Calculated properties

We ran PBEsol+DMFT on Ir2RhS8 (P-1) and found that its calculated energy gap is 0.00 eV.
When a (0001) film of MgGa2 (about 10 Å thick, with Al for the outermost Ga) is calculated with GGA-PBEsol, the calculated energy gap is 0.00 eV.
When Ru2Ir3Co2 (C2/m, #12) is calculated with r²SCAN, the calculated energy gap is 0.00 eV.
We ran HSEsol on the (110) surface of MgScNiCu (F-43m) (6.6 Å film) and found that its calculated energy gap is 0.00 eV.
When a (110) surface slab of Ca3Pd2Au (film thickness ~7 Å) is calculated with HSE, the calculated energy gap is 0.00 eV.
When the (100) facet of Y4Ga2O (I4/mmm, #139) (11.2 Å thick film) is calculated with HISS+SOC, the calculated energy gap is 0.00 eV.
We ran HSE on WCr5 (P-1, #2) and found that its calculated energy gap is 0.00 eV.
When the (11-20) facet of La3Bi2S (P-3m1, #164) (8.9 Å thick film) is calculated with HISS, the calculated energy gap is 0.00 eV.
When SrMg2In6 (Immm, #71) is calculated with r²SCAN+SOC, the calculated energy gap is 0.00 eV.
When the (11-20) surface of LiN3 (R-3m) (4.9 Å film) is calculated with r²SCAN, the calculated energy gap is 4.01 eV.
When the (100) facet of YRh2B2C (I4/mmm, #139) (9.4 Å thick film) is calculated with HISS+SOC, the calculated energy gap is 0.00 eV.
We ran GW (G0W0@r²SCAN) on alpha-PbCl2 and found that its calculated energy gap is 4.50 eV. Measurements on it find a band gap of 4.86 eV (probably a direct gap, at an unstated temperature, from optical spectra, on microcrystals embedded in NaCl).
We ran MS0 on the (010) facet of Pb5Sn2Se7 (C2/m, #12) (13.4 Å thick film) and found that its calculated energy gap is 0.71 eV.
When Ta6AuSb (P-4m2, #115) is calculated with GGA-PBEsol, the calculated energy gap is 0.00 eV.
We ran HSE on Mg3Zr2TaZn3Sn3 (P-1, #2) and found that its calculated energy gap is 0.00 eV.
When the (010) facet of HfSn2GeO8 (Immm, #71) (10.0 Å thick film) is calculated with r²SCAN, the calculated energy gap is 1.51 eV.
We ran HSE on the (100) facet of EuIr2Si2 (I4/mmm, #139) (8.1 Å thick film) and found that its calculated energy gap is 0.00 eV. Experiment gives bulk EuIr2Si2 (I4/mmm) a band gap of 0 eV (a metal, no gap).
We ran HSEsol on the (10-10) facet of GdCd3 (P63/mmc, #194) (11.4 Å thick film) and found that its calculated energy gap is 0.00 eV.
When the (11-20) facet of HfPd4Al3 (R-3m, #166) (11.0 Å thick film) is calculated with GGA-PBEsol, the calculated energy gap is 0.00 eV.
When the (11-20) facet of ordered ScP0.5As0.5 (R-3m, #166) (9.4 Å thick film) is calculated with SCAN+rVV10, the calculated energy gap is 0.00 eV.
We ran PBEsol+D3 on the (001) facet of Ag2S (P212121, #19) (3.5 Å thick film) and found that its calculated energy gap is 0.55 eV. When bulk Ag2S (P21/c) is measured, the band gap is 0.92 eV (powder, diffuse reflectance spectroscopy).
When ScIn2N3 (P-3m1, #164) is calculated with HISS, the calculated energy gap is 2.99 eV.
We ran r²SCAN+D3(BJ)-ATM on the (100) facet of BaAs3 (P21/c, #14) (12.9 Å thick film) and found that its calculated energy gap is 1.38 eV.
We ran HSEsol on a two-dimensional structure of HfZrTi2Se8 and found that its calculated energy gap is 0.54 eV.
When ordered AlP0.2Sb0.8 (R3m, #160) is calculated with HSE, the calculated energy gap is 0.94 eV.
When Na2AlScTeSe3 (C2/m, #12) is calculated with B3PW91, the calculated energy gap is 1.78 eV.
We ran HSE06+D3 on a two-dimensional structure of ordered Sn0.8Ge0.2Se2 (C2/m, #12) (2-layer stack) and found that its calculated energy gap is 1.17 eV.
When a (111) film of Mn3Sb (about 9 Å thick, with Ni for the outermost Mn) is calculated with rMS-RPBEl, the calculated energy gap is 0.00 eV.
When the (101) facet of Rh5Zn (P4/mmm, #123) (5.2 Å thick film) is calculated with HSE, the calculated energy gap is 0.00 eV.
We ran HSE on the (001) facet of In2Se (C2/m, #12) (12.2 Å thick film) and found that its calculated energy gap is 0.56 eV.
When the (100) facet of Ba6Mg2In (Fmmm, #69) (9.1 Å thick film) is calculated with BLYP, the calculated energy gap is 0.00 eV.
When BeZnTeS (Cm) is calculated with GW (G0W0@r²SCAN), the calculated energy gap is 2.66 eV.